* CoAgSn4 (P4/mmm): DFT-PBEsol cell volume per atom 21.9 Å3/atom
* ZnSiN2 (zinc silicon nitride) (R-3m), +1% uniaxial deformation along [0001]: optB88-vdW computed direct band gap 3.018 eV
* Si (Ia-3), -0.5% biaxial strain in the (111) plane: DFT-r2SCAN elastic strain energy 0.635 meV/atom, average in-plane stress (tensile positive) -1.077 GPa
* MoNbTa (Imma), at the lattice parameters of ZrNbMo: vdW-DF-C09 density of states within about 0.2 eV of the Fermi energy 0.503 states/eV per atom
* Mo3TaCN (Imm2): HSEsol+SOC density of states within about 0.2 eV of the Fermi energy 0.280 states/eV per atom
* ordered In0.5Ga0.5P0.5Sb0.5 (Pmm2): r2SCAN+D4 cell volume per atom 26.8 Å3/atom
* Ca2GeSe4 (Ama2), on the lattice of Sr2GeSe4: DFT-HSE06 computed direct band gap 2.664 eV
* zinc-blende ZnSe (F-43m), +1.12% shear strain between [110] and [001]: PET-OMat-S (machine-learned potential) elastic strain energy 0.367 meV/atom, shearing stress 0.435 GPa
* HfRb2Br6 (I4/m): DFT-r2SCAN cell volume per atom 34.6 Å3/atom
* CGe2Si5 (I-42m): PET-OMAD-S (machine-learned potential) (remark: without LO-TO splitting) ω_max(Γ) 659 cm^-1
* Cs2Sb2SeTe3 (P1): DFT-PBEsol electron effective mass 0.65 m_0
* Cu2AgPS4 (Pmn2_1): DFT (LDA) (remark: doubtful: it includes the strain energy of another functional's geometry) enthalpy of formation -0.33 eV/atom
* LaScRh (P4/nmm): PBEsol+DMFT computed band-gap energy 0.00 eV
* delafossite silver aluminum oxide (R-3m), -0.75% uniaxial deformation along [1-100]: DFT-PBEsol cell volume per atom 10.9 Å3/atom [measured: unstrained AgAlO2 (P63/mmc): volume 11.09 Å³/atom (diffraction)]
* PbSrLi2Sb2 (P-3m1): DFT-PBEsol elastic constant C13 25.12 GPa, elastic constant C33 50.32 GPa, elastic constant C44 32.10 GPa, 50th-percentile optical transition energy 1.736 eV, Voigt-Reuss-Hill Poisson ratio ν_VRH 0.209, aggregate compressional wave velocity V_P 3.552 km/s
* Ni5V (P-62m): DFT-HSE06 computed band-gap energy 0.00 eV